{"compound": "MnV5O6", "space_group": "C2/m", "method": "r²SCAN+U", "theoretical least direct gap [eV]": 2.30}
{"compound": "LiCaClF2", "space_group": "P4/nmm", "method": "DFT-HSE06", "theoretical least direct gap [eV]": 7.47}
{"compound": "La2SeS2", "space_group": "Pnma", "method": "DFT-HSE06", "theoretical least direct gap [eV]": 1.65, "density [g/cm³]": 5.32}
{"compound": "Li2MgS2", "space_group": "P42/nmc", "method": "DFT-HSE06", "theoretical least direct gap [eV]": 4.39, "density [g/cm³]": 1.86}
{"compound": "KCu2IBr2", "space_group": "P-4m2", "method": "DFT-HSE06", "theoretical least direct gap [eV]": 2.72}
{"compound": "Ba5In4Te4S7", "space_group": "Imm2", "method": "DFT-HSE06", "theoretical least direct gap [eV]": 2.00, "observed": "band gap 2.13 eV (optical absorption edge)"}
{"compound": "CsZnScSe3", "space_group": "Cmcm", "method": "DFT-HSE06", "theoretical least direct gap [eV]": 2.69}
{"compound": "Li2ThP2", "space_group": "P-3m1", "method": "DFT-HSE06", "theoretical least direct gap [eV]": 1.95}
{"compound": "Li2FeTeO6", "space_group": "Pc", "method": "DFT-r2SCAN", "theoretical least direct gap [eV]": 1.00}
{"compound": "Pb2Hg4CdF10", "space_group": "P4/nmm", "method": "DFT-r2SCAN", "theoretical least direct gap [eV]": 2.98}
{"compound": "BaInPbH", "space_group": "P3m1", "method": "DFT-HSE06", "theoretical least direct gap [eV]": 0.16, "density [g/cm³]": 6.95, "energy above competing phases [meV/atom]": 1}
{"compound": "K2NaGaP2", "space_group": "Ibam", "method": "DFT-HSE06", "theoretical least direct gap [eV]": 2.16}
{"compound": "MgZnO2", "space_group": "I-42d", "method": "DFT-HSE06", "theoretical least direct gap [eV]": 3.73, "density [g/cm³]": 4.25, "energy above competing phases [meV/atom]": 60, "observed": "MgZnO2 (alloy, P63mc): band gap 4.5 eV (film)"}
{"compound": "CaH(BH4)", "space_group": "R3", "method": "DFT-HSE06", "theoretical least direct gap [eV]": 4.93}
{"compound": "LuBiB2O6", "space_group": "P21/c", "method": "DFT-HSE06", "theoretical least direct gap [eV]": 4.60}
{"compound": "Li2FeSiO4", "space_group": "P21", "method": "DFT-HSE06", "theoretical least direct gap [eV]": 3.65, "density [g/cm³]": 3.21}